DFT results

At the HSE06 level, ZrTiVN3 in No. 149 shows a calculated band gap of 0.00 eV.
According to PBE0, CdMnTe2 in No. 25 (remark: not the ground state) has a calculated band gap of 2.21 eV. Experimentally, CdMnTe2 (alloy, F-43m) has a band gap of 2.1 eV (293 K, optical absorption edge).
According to LDA, Hf3SnSe6Te2 in No. 10 has a calculated band gap of 0.00 eV.
At the r²SCAN50 level, alpha-MgSO4 shows a calculated band gap of 11.56 eV.
At the HSE12s level, RuCu2Al in F-43m shows a calculated band gap of 0.00 eV.
At the HSE06 level, Ba2Au3Pb in No. 25 shows a calculated band gap of 0.00 eV.
According to r2SCAN, Cs2S2O5 in P1 has a calculated band gap of 4.20 eV.
At the PBEsol level, B2PN in No. 122 shows a calculated band gap of 2.21 eV.
At the HSE06 level, Hf2MoPt in Fm-3m shows a calculated band gap of 0.00 eV.
According to HSE06+D3(BJ), TiMoS4 in No. 6 has a calculated band gap of 0.00 eV.
According to r²SCAN+rVV10, CdTe in P42/mnm has a calculated band gap of 1.24 eV. In experiments on CdTe (F-43m), the band gap is 1.49 eV (300 K).
According to vdW-DF3-opt1, V in No. 229 has a calculated band gap of 0.00 eV. Experiment gives it a band gap of 0 eV (a metal, no gap).
According to evGW0@r²SCAN, RbK4CuO2S in No. 123 has a calculated band gap of 3.00 eV.
At the LDA+SOC level, Hf3TiC2N2 in No. 25 (keeping the Hf3ZrC2N2 lattice) shows a calculated band gap of 0.00 eV.
At the HSE06 level, CaLaPdAg in No. 216 shows a calculated band gap of 0.00 eV.
At the r²SCAN50 level, AlGaSnI6 in R3 (+1% uniaxial strain along [1-100]) shows a calculated band gap of 4.94 eV.